RuIn3 (P42/mnm) (on the r2SCAN structure) was studied in DD-RSH-CAM with spin-orbit coupling, where its calculated least direct gap equals 0.91 eV.
Measurements on ZnSe (F-43m) find a volume of 22.55 Å³/atom (diffraction). ZnSe was studied in MS2, where its volume equals 22.5 Å³/atom.
Experiment gives BiB3O6 (C2) a volume of 11.13 Å³/atom (diffraction). alpha-BiB3O6 (C2) was studied in HSE06+D3, where its volume equals 11.0 Å³/atom.
ReB4 (P63/mmc) was studied in optB86b-vdW, Reuss's bound, as under hydrostatic pressure, where its bulk modulus equals 302 GPa.
antifluorite Be2B (Fm-3m) was studied in r²SCAN+D4, where its elastic constant C33 equals 274 GPa, its elastic constant C44 equals 145 GPa and its elastic constant C66 equals 145 GPa.
In the lab, Ca4Al6WO16 (I-43m) shows a = 9.29 Å (diffraction). Within BEEF-vdW, sodalite-type Ca4Al6WO16 (I-43m) is found to have a lattice constant a of 9.470 Å.
As measured, KBr (Fm-3m) has a zone-centre TO phonon of 113 cm⁻¹ (infrared reflectivity oscillator fit). rock salt KBr was studied in rVV10, where its TO phonon at Γ equals 124 cm⁻¹.
When DyVO4 (I41/amd) is measured, the C66 is 15 GPa. zircon-type DyVO4 was studied in PBE0, where its elastic constant C33 equals 334 GPa, its elastic constant C44 equals 50.6 GPa and its elastic constant C66 equals 19.1 GPa.